V2Se5 (I4/mmm, No. 139) by PET-OMAD-S (machine-learned potential) -> V/N 33.2 A^3/atom
HfAgGa2 (P4/mmm, No. 123), biaxially strained by +3% in the (001) plane by r2SCAN meta-GGA -> lattice constant a 4.301 Å, unit-cell parameter c 3.804 Å, D_calc 10.05 g cm⁻³, mean NN distance 2.871 Å, distance from hafnium to the closest atom in its first coordination shell 2.871 Å, largest Hf–ligand distance in the first coordination shell 3.041 Å
zinc-blende CdS (F-43m, No. 216) by GGA-PBEsol (remark: without LO-TO splitting) -> ω_max(Γ) 235 cm^-1 [observed: CdS (F-43m): highest zone-centre phonon 246 cm⁻¹ (film, 4.1 nm, 100 K, in situ resonant Raman)]
rosiaite-type CaSb2O6, +0.75% strain applied along the [1-100] axis by GGA-PBEsol -> total energy per atom referenced to zero strain 0.389 meV per atom, uniaxial stress (tension positive) 1.353 GPa
AgCuAl (P3m1) by PET-OMat-S (machine-learned potential) -> bulk modulus K 107 GPa
Ga3PAs2 (I-4m2) by r2SCAN meta-GGA (remark: without LO-TO splitting) -> ω_max(Γ) 355 cm^-1
BaSrZrNbO6 (F-43m, No. 216) by PET-OMat-S (machine-learned potential) -> V/N 14.5 A^3/atom
Mg3CTe (Pm-3m), -2.4% biaxial strain in the (001) plane by GGA-PBEsol -> total energy per atom referenced to zero strain 10.13 meV per atom, mean biaxial stress (tension positive) -3.950 GPa
ZnGeO2 (P4/nmm, No. 129) by DFT-LDA -> ΔHf -1.21 eV atom⁻¹
NaHTi2O5 (Cm, No. 8) by PBE+D3(BJ) -> ΔHf -2.44 eV atom⁻¹
Na2HgI4 (I-4, No. 82), biaxially strained by -2% in the (001) plane by HSE06@PBE -> theoretical E_gap 3.19 eV
Mn2SSe (R-3m, No. 166) by r2SCAN meta-GGA -> V/N 18.5 A^3/atom
ZrTaSiGe (Pm, No. 6) by GGA-PBEsol -> density of states within about 0.2 eV of the Fermi energy 0.476 states/eV per atom
In6WO12 (R-3), +1.5% biaxial strain in the (0001) plane by GGA-PBEsol -> total energy per atom referenced to zero strain 3.706 meV per atom, mean biaxial stress (tension positive) 3.536 GPa
Pr3CrCu2 (I41/amd) by GGA-PBE -> ΔHf 0.14 eV atom⁻¹
Tl2BrI (P4/mmm, No. 123) by GGA-PBE -> min. optical phonon freq. at Γ (imag. as negative) 11.37 cm^-1, average high-frequency dielectric constant 6.228
AlNO4 (P3121, No. 152) by r2SCAN meta-GGA -> electron band mass 0.58 mₑ
GaAl3O6 (Pm) by mBJ -> electron band mass 0.55 mₑ
NiAg (R-3m, No. 166) by EAM (force field) -> min. optical phonon freq. at Γ (imag. as negative) 94.08 cm^-1
PbHgZn2Te4 (Cm, No. 8), in the CdHgZn2Te4 lattice by GGA-PBEsol (remark: doubtful) -> density of states within about 0.2 eV of the Fermi energy 0.083 states/eV per atom
K2SnTe3 (Cmce, No. 64), biaxially strained by -0.75% in the (010) plane by PBE+D3 -> theoretical minimum direct band gap 0.852 eV
TiNb2N3 (Immm, No. 71), -2% strain applied along the [001] axis by MACE-MPA-0 (machine-learned potential) -> V/N 10.4 A^3/atom
Ba2OBr2 (Ibam, No. 72) by vdW-DF-cx -> min. optical phonon freq. at Γ (imag. as negative) 58.49 cm^-1
SnSi4C2Ge3 (Cm, No. 8), +1% strain applied along the [001] axis by GFN1-xTB (tight binding) -> density of states within about 0.2 eV of the Fermi energy 0.161 states/eV per atom, total energy per atom referenced to zero strain 0.989 meV per atom, uniaxial stress (tension positive) 1.768 GPa